Computed values

crystal  symmetry  system  theory  remark  result  observed
(112̄0)-oriented ordered ZnS₀.₅Te₀.₅ surface  R3m, #160  film thickness 4.0 Å  DFT-PBEsol  -  theoretical smallest direct gap 2.650 eV  -
MoTe₂  P6₃mc, #186  two-dimensional (2D) nanosheet, 2L  r²SCAN+rVV10  -  electron affinity 3.94 eV  MoTe2 (P63/mmc): electron affinity 4.14 eV (film, 5.6 nm, UPS valence edge combined with the Tauc gap)
CdPb₅Se₃Te₃  P1, #1  -  HISS+SOC  -  theoretical widest gap near the Fermi level 0.486 eV; theoretical gap between filled and empty levels 0.486 eV  -
AuNiPdSn₂  P3m1, #156  Pb_Sn center (next to 3 Ni and 3 Pd), substitution level 1/12  DFT-r2SCAN  -  substitution energy 0.66 eV  -
(110)-oriented Ga₄RhSc₅ surface  P4/mmm, #123  film thickness 9.3 Å  HSE12  doubtful: it includes the strain energy of another functional's geometry  surface energy 1.34 J/m²  -
reidite (ZrSiO4)  I41/a  V substituting for Si, 1 in 4  GAM  -  net spin moment of the cell 0.999 μB; largest spin moment on one atom 0.976 μB  -
(001)-oriented perovskite GaO₃Y surface  Pnma, #62  film thickness 10.5 Å  r²SCAN+D3(BJ)  -  ionization potential 6.39 eV  -
B1 OZn  -  Nb_Zn center, substitution level 1/16  DFT-PBEsol  -  substitution energy 1.03 eV  -
VCo3Si5  I-4m2  Pt substituting for Co (next to 8 Si), 1 in 12  PET-OMat-S (machine-learned potential)  -  substitution energy -0.35 eV  -
InMgPdTi  P4mm, #99  -  BEEF-vdW  -  formation energy -0.34 eV per atom  -
(100)-oriented CrV₅W₂ surface  I4/mmm, #139  film thickness 6.3 Å  HISS  -  density of states within about 0.2 eV of the Fermi level 0.816 states/eV per atom  -
AgAlO₂  Pna2₁, #33  Cd_Ag center, substitution level 1/8  optB86b-vdW  doubtful: it includes the strain energy of another functional's geometry  substitution energy -0.84 eV  -
ordered YTe₀.₅Se₀.₅  P4mm, #99  V_Se× center, supercell size: 32 atoms  DFT-HSE06  -  density of states within about 0.4 eV of the Fermi level 0.415 states/eV per atom  -
Co₂Ni₆Pt  C2/m, #12  -  BEEF-vdW  -  net magnetic moment 0.85 μB per atom  -
Pb2SnSe2Te  P-3m1  -  DFT-HSE06  -  theoretical widest gap near the Fermi level 0.550 eV; theoretical gap between filled and empty levels 0.550 eV  -
D022 TiAl3  I4/mmm  Li substituting for Al (site 1 of 2), 1 in 27  DFT-HSE06  -  density of states within about 0.4 eV of the Fermi level 0.394 states/eV per atom  -
Co3PdN  Pm-3m  neutral Pd vacancy, 40-atom cell, from the pure elements  DFT-r2SCAN  -  formation energy 1.26 eV  -
Hf₅N₆Ti  P6̄m2, #187  Nb_Hf center (site 3 of 3), substitution level 1/20  DFT-PBEsol  -  density of states within about 0.4 eV of the Fermi level 0.261 states/eV per atom  -
K2Na2PdPtAs4  C2/m  -  r²SCAN+rVV10  doubtful: it includes the strain energy of another functional's geometry  energy of mixing from KNaPdAs2 and KNaPtAs2 in the Cmcm structure -3.195 meV/atom  -
AgO₈Pd₆Y  Pm3̄, #200  F_O center, substitution level 1/16  DFT (LDA)  doubtful: it includes the strain energy of another functional's geometry  substitution energy 0.42 eV  -
O₆Sc₂TiV  R3, #146  Vac_Sc× center (site 2 of 2), 40-atom supercell, referenced to the pure elements  DFT-PBEsol  not the ground state  formation energy 4.36 eV  -
Ba2CaS3  P-3m1  Cs substituting for Ba, 1 in 8  PBEsol+D3(BJ)  doubtful: it includes the strain energy of another functional's geometry  substitution energy 3.90 eV  -
AsScTe  P4/nmm, #129  -  PET-MAD-S 1.6 (machine-learned potential)  -  bulk modulus 68 GPa  -
In₅N₄P  Cm, #8  -  r²SCAN+SOC  -  density of states within about 0.4 eV of the Fermi level 0.070 states/eV per atom  -
Sc₂Se₃  -  Y_Sc center in a sheet, substitution level 1/14  DFT-r2SCAN  -  ionization potential 6.72 eV  -
(110)-oriented Al₃Fe₂Ru surface  P4/mmm, #123  film thickness 6.2 Å  DFT-HSE06  -  theoretical band gap 0.00 eV  -
BaBiO3  P-1  -  DFT-r2SCAN  -  density of states within about 0.4 eV of the Fermi level 0.034 states/eV per atom  -
C₃Si₅  I4̄2m, #121  V_C× center (site 1 of 2), carbon-rich, 40 atoms/cell  DFT-r2SCAN  -  formation energy 3.30 eV  -
(100)-oriented Fe₃Ni₃Pt surface  I4mm, #107  film thickness 3.8 Å  DFT-PBEsol  doubtful: the cell's symmetry or starting geometry may have kept it from a lower structure  surface energy 2.55 J/m²  -
Laves phase Cu₃Mg₂Si  -  -  PBEsol+D3(BJ)  doubtful: it includes the strain energy of another functional's geometry  formation energy -0.28 eV per atom  -
(010)-oriented Bi₃SbSe₆ surface  P2₁/m, #11  film thickness 8.2 Å  DFT-HSE06  -  electron affinity 3.72 eV  -
LuPo  Fm-3m  (110) surface, 13.0 Å film  DFT-r2SCAN  -  density of states within about 0.2 eV of the Fermi level 0.753 states/eV per atom  -